Calculated properties

Formula & Space group & Case & Method & Volume [Å³/atom] & lab value \\
\hline
ordered VS$_{1.5}$Se$_{0.5}$ & P3m1, No. 156 & - & PBE+D3(BJ) & 17.1 & - \\
tetragonal ordered In$_{0.25}$Ga$_{0.25}$Al$_{0.5}$N & P$\bar{4}$m2 & - & PET-OMat-S (machine-learned potential) & 12.1 & - \\
BaZnOS & Cmcm & -2% uniaxial strain along [100] & LDA & 18.3 & unstrained BaZnOS (Cmcm): volume 19.47 Å³/atom (240 K, diffraction) \\
aluminum & I4$_{1}$/amd, No. 141 & - & LDA & 18.5 & Al (Fm-3m): volume 16.60 Å³/atom (diffraction) \\
BaFe$_{2}$Ge$_{2}$O$_{8}$ & P-3c1, No. 165 & - & PBE+U & 17.2 & - \\
benitoite (BaTiSi$_{3}$O$_{9}$) & - & - & PET-OMat-S (machine-learned potential) & 13.8 & volume 13.31 Å³/atom (diffraction) \\
Be & P63/mmc & +1.6% biaxial strain in the (0001) plane & AM05 & 8.0 & unstrained Be (P63/mmc): volume 8.11 Å³/atom (diffraction) \\
Sc$_{2}$AlN$_{3}$ & C2/m, No. 12 & - & PET-OMAD-S (machine-learned potential) & 10.2 & - \\